DFT results

1. Pb4CdTe5 (I4/mmm): PBEsol (remark: without LO-TO splitting) highest optical phonon frequency at Γ 125 cm⁻¹
2. LiO (P42/mnm): RS-DDH calculated E_g 7.74 eV; vs experiment: LiO (P63/mmc): optical gap 3.0 eV (powder, 295 K, UV/Vis diffuse reflectance)